DFT results

At the PBE+D3(BJ) level, InAlN2 in P3m1 (-2% biaxial strain in the (0001) plane) shows a volume per atom of 12.6 Å³ per atom.
At the PW91 level, a two-dimensional (2D) nanosheet of CdSnSSe (biaxial in-plane strain ε = +0.8%) shows a computed E_gap of 0.80 eV.
At the r²SCAN level, BaZrO3 in P63/mmc shows a volume per atom of 15.5 Å³ per atom. Measurements on BaZrO3 (Pm-3m) find a volume of 14.73 Å³/atom (diffraction).
At the PBEsol0 level, SnPbTe2 in R-3m, no. 166 shows a computed smallest valence-to-conduction band gap at the same k-point of 1.218 eV.
According to GGA-PBEsol, SnSiSb2 in P4/mmm (remark: doubtful) has an avg. Fermi velocity vF of 9.843 10⁵ m/s.
According to revPBE, PbCu2O2 in I41/amd (remark: doubtful: it includes the strain energy of another functional's geometry) has a formation energy from the elements of -0.54 eV per atom.
According to optB86b-vdW, ordered W0.25Mo0.75S2 in Pmm2, no. 25 (remark: doubtful) has a me* of 0.74 m₀.
According to MACE-MPA-0 (machine-learned potential), InCu2YO4 in C2/m, no. 12 has a lowest zone-centre optic mode frequency (negative when imaginary) of 83.11 cm^-1.
At the GGA-PBEsol level, W2GeSiO8 in Cmm2 shows a volume per atom of 9.8 Å³ per atom.
At the GFN1-xTB (tight binding) level, Ti3WC4 in R-3m, no. 166 (+2% (0001) biaxial strain) shows a volume per atom of 9.8 Å³ per atom.
At the GGA-PBE level, cubic strontium zirconate shows a volume per atom of 14.5 Å³ per atom. As measured, SrZrO3 (Pnma) has a volume of 13.79 Å³/atom (diffraction).
At the DFT-LDA level, NbY2Te2S in P-3m1, no. 164 (same cell size and shape as Y2SbTe2S) shows a computed E_gap of 0.00 eV.
At the WC level, a two-dimensional (2D) nanosheet of GeBiSbTe4 shows an E_vac − E_VBM of 5.15 eV.
At the SevenNet-l3i5 (machine-learned potential) level, a two-dimensional (2D) nanosheet of GaIn2Se4 (biaxial in-plane strain ε = +3%) shows an E_strain of 9.330 meV atom⁻¹ and an average in-plane stress (tensile positive) of 2.259 N/m.
According to DFT-LDA, Ca4SbBiO in I4mm, no. 107 has a harmonic mean of the directional hole effective masses of 0.206 m₀.
According to GGA-PBE, fluorite TiO2 in Fm-3m has a me* of 0.71 m₀. In experiments on TiO2 (anatase, I41/amd), the electron mass is 1 m_e (single crystal).
According to MACE-MPA-0 (machine-learned potential), Sn3GaHf5 in P63/mcm, no. 193 (-1.5% uniaxial strain parallel to [1-100]) has a volume per atom of 20.6 Å³ per atom.
According to r²SCAN, AuAgK4P2 in Cm, no. 8 (remark: doubtful: it includes the strain energy of another functional's geometry) has a relative energy taking the C2/m atomic ordering with 100% unlike-species pairs as zero of 0.593 meV atom⁻¹.
According to GGA-PBEsol, Zr7P4O8 in P-1 (+1% uniaxial strain along [010]) has a computed smallest valence-to-conduction band gap at the same k-point of 0.786 eV.
According to GGA-PBEsol, Sn2CuAg5 in Pm, no. 6 has a unit cell dimension a of 5.046 Å, a lattice parameter b of 4.704 Å, a unit-cell edge length c of 5.895 Å, a density ρ of 9.971 g/cm³, an avg. NN distance rNN of 2.850 Å and a conventional-cell β of 90.33 °.
According to GGA-PBEsol, Pb2HfSnO6 in I4mm (at 6 GPa) has a unit cell dimension a of 5.730 Å, a unit-cell edge length c of 8.166 Å, a density ρ of 10.00 g/cm³, an avg. NN distance rNN of 2.118 Å, a minimum distance from O to its nearest neighbors of 1.982 Å and a maximum distance from O to its first-shell neighbors of 2.116 Å.
According to PET-OMat-S (machine-learned potential), VHfO4 in Pc, no. 7 has a volume per atom of 10.9 Å³ per atom.
At the GGA-PBEsol level, ordered In0.5Ga0.25Al0.25O in P-3m1, no. 164 shows a volume per atom of 12.2 Å³ per atom.
At the r²SCAN level, MoPt2-type VPt2 in Immm (+2.4% biaxial strain in the (100) plane, other dimensions held) shows an avg. NN distance rNN of 2.725 Å, a minimum distance from V to its nearest neighbors of 2.725 Å and a maximum distance from V to its first-shell neighbors of 2.923 Å.
At the PET-OMat-S (machine-learned potential) level, alpha-cadmium sulfate (+2% (100) biaxial strain) shows a volume per atom of 13.4 Å³ per atom. In experiments on unstrained CdSO4 (Pmn21), the volume is 12.12 Å³/atom (diffraction).
According to PET-OMat-S (machine-learned potential), ordered Mg0.5Zn0.5O in R-3m, no. 166 (-1.5% (0001) biaxial strain) has a lowest zone-centre optic mode frequency (negative when imaginary) of 160.5 cm^-1.
At the rSCAN level, WSi2 in P6/mmm (remark: doubtful: it includes the strain energy of another functional's geometry) shows an energy relative to the MoSi2-type phase of 747.1 meV atom⁻¹.
At the GGA-PBEsol level, SnNbS2 in P63/mmc, no. 194 (P = 1.5 GPa) shows a volume per atom of 20.0 Å³ per atom. In the lab, SnNbS2 (P63/mmc) at ambient pressure shows a volume of 20.78 Å³/atom (diffraction).
According to SCAN, Ni5PtGe2Si4 in Pm, no. 6 (+3% (010) biaxial strain) has a computed E_gap of 0.00 eV.
At the DFT-LDA level, BiSnNi3 in P-6m2, no. 187 shows a lowest zone-centre optic mode frequency (negative when imaginary) of 75.26 cm^-1.
According to MACE-MPA-0 (machine-learned potential), tantalum arsenide (TaAs) in I41md, no. 109 has a modulus of rigidity (Hill average) of 130.3 GPa, a Young's modulus E in the Hill approximation of 321.1 GPa, a c11 of 377.7 GPa, a c12 of 153.8 GPa, a c13 of 121.7 GPa and a c33 of 276.5 GPa.
According to GGA-PBE, ordered W0.5Mo0.5SSe in P3m1, no. 156 has a computed E_gap of 0.73 eV. In experiments on W0.5Mo0.5SSe (alloy, P63/mmc), the optical gap is 1.74 eV (nanostructure, UV-Vis absorbance).